DFT results

Crystal; Space group; Method; Result; expt.
platinum tin oxide (PtSnO₄); I4₁md; DFT (r2SCAN); "powder SHG coefficient 37.1 pm/V; max. d_SHG (all polarizations parallel) 46.1 pm/V; Miller's ratio 0.224 pm/V"; -
Ag₂SiTe₃; Cmc2₁; DFT (r2SCAN); "powder SHG coefficient 123 pm/V; max. d_SHG (all polarizations parallel) 248 pm/V; Miller's ratio 0.160 pm/V"; -
CaSr₂BaSb₂O; I4mm; DFT (r2SCAN); "powder SHG coefficient 11.6 pm/V; max. d_SHG (all polarizations parallel) 16.8 pm/V; Miller's ratio 0.042 pm/V"; -
indium gallium phosphide (In₃GaP₄); P4̄3m; DFT (r2SCAN); "powder SHG coefficient 56.5 pm/V; max. d_SHG (all polarizations parallel) 77.2 pm/V; n 3.118; Miller's ratio 0.085 pm/V"; -
Ca₄Sb₂S; I4̄2d; DFT (r2SCAN); "powder SHG coefficient 2.78 pm/V; max. d_SHG (all polarizations parallel) 3.80 pm/V; Miller's ratio 0.008 pm/V"; -
Si₂CN₄; Aea2; DFT (r2SCAN); "powder SHG coefficient 0.75 pm/V; max. d_SHG (all polarizations parallel) 1.12 pm/V; Miller's ratio 0.058 pm/V"; -
α-uranium oxytetrafluoride; -; DFT (r2SCAN); "powder SHG coefficient 2.20 pm/V; max. d_SHG (all polarizations parallel) 3.35 pm/V; Miller's ratio 0.566 pm/V"; -
MgCaSrBaSi₂O₈; P3m1; DFT (r2SCAN); "powder SHG coefficient 0.16 pm/V; max. d_SHG (all polarizations parallel) 0.22 pm/V; Miller's ratio 0.015 pm/V"; -
Ga₂Rb₂P₂S₉; Pmn2₁; DFT (r2SCAN); "powder SHG coefficient 5.58 pm/V; max. d_SHG (all polarizations parallel) 9.17 pm/V; Miller's ratio 0.225 pm/V"; -
RbLiMoO4; Cc; DFT (r2SCAN); "powder SHG coefficient 1.13 pm/V; max. d_SHG (all polarizations parallel) 1.81 pm/V; Miller's ratio 0.315 pm/V"; -
indium(III) selenide; I4₁md; DFT (r2SCAN); "powder SHG coefficient 5.29 pm/V; max. d_SHG (all polarizations parallel) 12.4 pm/V; Miller's ratio 0.068 pm/V"; -
lithium tantalum niobium oxide (Li₈TaNb₇O₂₄); R3; DFT (r2SCAN); "powder SHG coefficient 12.6 pm/V; max. d_SHG (all polarizations parallel) 22.3 pm/V; Miller's ratio 0.217 pm/V"; -
Ca₃GeS₄; Pmm2; DFT (r2SCAN); "powder SHG coefficient 102 pm/V; max. d_SHG (all polarizations parallel) 180 pm/V; Miller's ratio 0.536 pm/V"; -
lead titanium oxide (Pb₃TiO₆); Cmc2₁; DFT (r2SCAN); "powder SHG coefficient 21.5 pm/V; max. d_SHG (all polarizations parallel) 35.0 pm/V; Miller's ratio 0.195 pm/V"; -
yttrium copper tin sulfide (Y₃CuSnS₇); P6₃; DFT (r2SCAN); "powder SHG coefficient 4.11 pm/V; max. d_SHG (all polarizations parallel) 5.23 pm/V; Miller's ratio 0.018 pm/V"; -
cubic silver phosphate; -; DFT (r2SCAN); "powder SHG coefficient 7.33 pm/V; max. d_SHG (all polarizations parallel) 10.0 pm/V; n 2.026; Miller's ratio 0.245 pm/V"; refractive index 1.975 (powder, at 589 nm, grain immersion in index oils)
rubidium tetraphenylborate; I4̄2m; DFT (r2SCAN); "powder SHG coefficient 0.43 pm/V; max. d_SHG (all polarizations parallel) 0.58 pm/V; Miller's ratio 0.083 pm/V"; -
barium gallate; Ama2; DFT (r2SCAN); "powder SHG coefficient 1.39 pm/V; max. d_SHG (all polarizations parallel) 2.27 pm/V; Miller's ratio 0.126 pm/V"; -
NaH₆TeO₆F; R3; DFT (r2SCAN); "powder SHG coefficient 0.64 pm/V; max. d_SHG (all polarizations parallel) 1.48 pm/V; Miller's ratio 0.172 pm/V"; -
ZnBeS2; Cm; DFT (r2SCAN); "powder SHG coefficient 4.72 pm/V; max. d_SHG (all polarizations parallel) 7.35 pm/V; Miller's ratio 0.063 pm/V"; -
CdCu₂SiSe₂S₂; C2; DFT (r2SCAN); "powder SHG coefficient 12.8 pm/V; max. d_SHG (all polarizations parallel) 21.1 pm/V; Miller's ratio 0.046 pm/V"; -
RbMgCO₃F; P6̄2m; DFT (r2SCAN); "powder SHG coefficient 0.53 pm/V; max. d_SHG (all polarizations parallel) 0.77 pm/V; Miller's ratio 0.222 pm/V"; -
SnGeSi₂; I4̄2d; DFT (r2SCAN); "powder SHG coefficient 15.5 pm/V; max. d_SHG (all polarizations parallel) 21.1 pm/V; Miller's ratio 0.007 pm/V"; -
TiHfCaSrO₆; F4̄3m; DFT (r2SCAN); "powder SHG coefficient 0.26 pm/V; max. d_SHG (all polarizations parallel) 0.36 pm/V; n 2.174; Miller's ratio 0.005 pm/V"; -